DFT results

We ran r²SCAN on K3PdH3 (P42/mnm) and found that its average volume per atom is 21 Å^3/atom. Experimentally, it has a volume of 21.54 Å³/atom (diffraction).